| formula | space group | case | functional | volume [Å³ per atom] | measured |
|---|---|---|---|---|---|
| cubic CaPb₃ | Pm3̄m | - | GGA-PBE | 30.5 | volume = 29.25 Å³/atom (diffraction) |
| tetragonal BaH₃Rb | P4/nmm | - | r²SCAN | 21.8 | - |
| monoclinic AsFeP₃ | C2/c | - | r2SCAN+rVV10 | 14.8 | - |
| orthorhombic PtTa | Cmcm | - | GGA-PBE | 16.9 | - |
| hexagonal CsGeIr | P6₃/mmc | - | r²SCAN | 29.8 | - |
| rhombohedral B₁₀Ta₄Zr | R3̄m | - | r²SCAN | 9.6 | - |
| orthorhombic FeNiSi | Pnma | - | r²SCAN | 11.4 | - |
| MgTaAsS | P63mc | no spin | r²SCAN | 17.4 | - |